compound, symmetry, system, method, remark, result, experimental value
face-centered cubic copper, -, -, EAM (force field), -, VRH shear modulus G 47.95 GPa; Young's modulus (Voigt–Reuss–Hill average) 128.9 GPa; stiffness matrix element C11 170.0 GPa; stiffness matrix element C12 121.8 GPa; stiffness matrix element C44 75.79 GPa, "shear modulus = 48.3 GPa (293 K, isotropic aggregate), Young's modulus = 125 GPa (fcc), C11 = 168.3 GPa (single crystal, 298 K), C12 = 121.4 GPa (single crystal, 300 K), C44 = 75 GPa (single crystal, 300 K)"
Fe3Co3S8, "R-3m, rhombohedral", +3% biaxial strain in the (0001) plane, LDA, -, N(E) within ~0.4 eV of EF 0.950 states/eV per atom; DOS spin polarization near EF -33.07 %; largest local spin magnetic moment μ_spin 1.453 μ_B, -
LuAlO3, R32, -, PBE, -, formation energy from the elements -3.21 eV per atom, -
CrWN2, "P-3m1, trigonal", -, revTPSS, doubtful, N(E) within ~0.2 eV of EF 0.643 states/eV per atom; Fermi-surface average of vF 4.567 10⁵ m/s, -
Hf2CrN3, P-3m1, +1.5% biaxial strain in the (0001) plane, PBE+rVV10L, -, average volume per atom 10.8 Å^3/atom, -
NiBrI, "R3m, rhombohedral", -, PBE+D3(BJ), -, largest local spin magnetic moment μ_spin 1.257 μ_B, -
In2NP, "R3m, rhombohedral", +1% biaxial strain in the (0001) plane, PET-OMAD-S (machine-learned potential), -, average volume per atom 20.4 Å^3/atom, -
Sc5Ge3, P63/mcm, -, LDA (VWN), -, N(E) within ~0.4 eV of EF 0.701 states/eV per atom, -
Pu2C3-type lanthanum sesquicarbide, -, -1.6% biaxial strain in the (001) plane, PBE, -, N(E) within ~0.4 eV of EF 0.665 states/eV per atom; E_strain 5.363 meV per atom; mean in-plane stress σ∥ (positive = tensile) -3.173 GPa, -
C (carbon), "R-3m, rhombohedral", +0.5% uniaxial strain along [11-20], LDA, without LO-TO splitting, highest optical phonon frequency at Γ 1632 cm-1, "unstrained C (diamond, Fd-3m): highest zone-centre phonon = 1331 cm⁻¹ (Raman)"
MgCdZn8Se10, "P3m1, trigonal", -1.5% biaxial strain in the (10-10) plane, r2SCAN, -, conduction-band effective mass 0.14 m0, -
L12 scandium trialuminide, -, "+1.5% biaxial strain in the (001) plane, other dimensions held", PBE, -, lowest zone-center optical phonon frequency (negative if imaginary) 215.8 cm-1, -